DFT results

Task: estimate the optPBE-vdW result for BaPt2Au3 [Cmmm].
Answer: density of states within about 0.4 eV of the Fermi level 0.353 states/eV per atom and highest zone-centre vibration of the computed cell 172.0 cm⁻¹

Task: estimate the DFT (PBEsol) result for Sc4Y3N7 [R3m].
Answer: volume 12.5 Å³ per atom

Task: estimate the hybrid DFT (HSE06) result for Pd₂FeAu [P4/mmm, No. 123] (remark: doubtful: it relaxed to a cell whose proportions differ from the given one's by over 8%).
Answer: net magnetic moment 1.02 μB per atom

Q: What does ωB97X give for Kr [Pm-3n]?
A: The calculated band gap is 12.78 eV.
As measured, Kr (solid, Fm-3m) has a band gap of 11.7 eV.

Q: What does DFT (r2SCAN) give for MgLaSn [P6₃/mmc, No. 194]?
A: The formation energy is -0.67 eV per atom.

Q: What does HSE03 give for PtRh₂Ga [Cmmm, No. 65]?
A: The density of states within about 0.2 eV of the Fermi level is 0.613 states/eV per atom and the mean Fermi velocity is 5.243 10⁵ m/s.

Q: What does DFT (r2SCAN) give for LuSi2TaO8 [I-4m2]?
A: The volume is 10.8 Å³ per atom.

Task: estimate the LAK result for CsLiTeCl₆ [P312, No. 149].
Answer: calculated band gap 3.48 eV

Task: estimate the MACE-MPA-0 (machine-learned potential) result for Ni₅Si [Cmmm, No. 65].
Answer: lowest optical phonon at the zone centre (negative if imaginary) 159.1 cm⁻¹

Q: What does PET-OMAD-S (machine-learned potential) give for Cu₂HgSiSeTe₃ [Cm, No. 8] (under uniaxial strain of -3.6% in the [100] direction, other dimensions fixed)?
A: The energy relative to the unstrained cell is 9.227 meV/atom and the uniaxial stress, positive in tension is -3.270 GPa.

Task: estimate the DFT (r2SCAN) result for delta′-dititanium nitride (+1% isotropic strain within the (001) plane).
Answer: volume 12.8 Å³ per atom
Experimentally, unstrained Ti2N (I41/amd) has a volume of 12.58 Å³/atom (diffraction).

Task: estimate the hybrid DFT (HSE06) result for GaIn₃As₂BiSb [Cm, No. 8].
Answer: volume 30.9 Å³ per atom

Q: What does hybrid DFT (HSE06) give for LaScZn₄ [P6/mmm, No. 191]?
A: The bulk modulus is 68 GPa.

Q: What does DFT (PBEsol) give for CaMg2PAs [P3m1]?
A: The hole mass (harmonic mean over directions) is 0.291 m_e, the shear modulus (Hill average) is 40.53 GPa, the Young's modulus (Hill average) is 98.19 GPa, the elastic constant C11 is 114.2 GPa and the elastic constant C12 is 38.38 GPa.

Q: What does WC give for NaLuBi₂O₆ [R3, No. 146]?
A: The calculated smallest direct gap is 0.461 eV.

Task: estimate the DFT (r2SCAN) result for GaAl₂As₃ [Imm2, No. 44] (pressurized to 4 GPa).
Answer: volume 21.8 Å³ per atom